Calculated properties

HSE06 hybrid DFT predicts that Sr4In2Au6SnGe7 (I-42m) has a formation energy of -0.47 eV/atom. DFT (PBEsol) gives Tl2VCl3F3 (Fmm2) a formation energy of -1.77 eV/atom. SevenNet-l3i5 (machine-learned potential) gives KAlS2 (C2/c) a formation energy of -1.32 eV/atom. DFT (PBEsol) gives wurtz-stannite AgCd2GaSe4 a formation energy of -0.48 eV/atom. DFT (PBEsol) predicts that Hf5C4N (Immm) has a formation energy of -1.23 eV/atom. r2SCAN+D4 predicts that In4SeS3 (P1) (remark: doubtful: it includes the strain energy of another functional's geometry) has a formation energy of -0.71 eV/atom. DFT (PBEsol) gives Fe4Ni5 (I4/mmm) a formation energy of -0.03 eV/atom. r2SCAN meta-GGA predicts that Al3In2NAs3Sb (Cm) has a formation energy of -0.39 eV/atom. DFT-LDA gives ordered Cs0.5K0.5TiO6I (C2) (remark: doubtful: it includes the strain energy of another functional's geometry) a formation energy of -1.83 eV/atom. r2SCAN+SOC predicts that Ca2Pd2Ag (Immm) (remark: doubtful: it includes the strain energy of another functional's geometry) has a formation energy of -0.61 eV/atom. DFT (PBEsol) gives Co2Rh3NiAl6 (Immm) a formation energy of -0.82 eV/atom. r2SCAN meta-GGA predicts that Fe2Co2PtNi (P-3m1) has a formation energy of -0.17 eV/atom. SCAN+rVV10 predicts that Ca5RhPd4 (P4/mmm) (remark: doubtful: it includes the strain energy of another functional's geometry) has a formation energy of -0.60 eV/atom. r2SCAN meta-GGA predicts that Cs2ZnCl3F2 (Amm2) has a formation energy of -1.96 eV/atom. AM05 predicts that Pt4AuCu (P4/mmm) (remark: doubtful: it includes the strain energy of another functional's geometry) has a formation energy of 0.01 eV/atom. DFT (PBEsol) predicts that Sc2TiB6 (P6/mmm) has a formation energy of -0.96 eV/atom. DFT (PBEsol) gives Zr4InC2S (P-6m2) a formation energy of -1.15 eV/atom. DFT-LDA predicts that ordered Ta0.5Nb1.5Ru (Amm2) has a formation energy of -0.20 eV/atom. DFT (PBEsol) predicts that AgInTe2 (I-42d) has a formation energy of -0.22 eV/atom. When it is measured, the formation enthalpy is -115.1 kJ/mol, or -0.2982 eV/atom (powder, 298 K, solid-state EMF at 420-489 K). DFT (PBEsol) gives AgTaSe2S (Cmc21) a formation energy of -0.59 eV/atom. r2SCAN meta-GGA predicts that Zr2AuAg (P4mm) has a formation energy of -0.38 eV/atom. HSE06 hybrid DFT gives InAlO3 (R3c) a formation energy of -2.33 eV/atom. MACE-MPA-0 (machine-learned potential) predicts that YLuSc2InN5 (C2) has a formation energy of -1.45 eV/atom. DFT (PBEsol) predicts that ordered Mg0.5Zn0.5Na2SiSe4 (Amm2) has a formation energy of -0.78 eV/atom.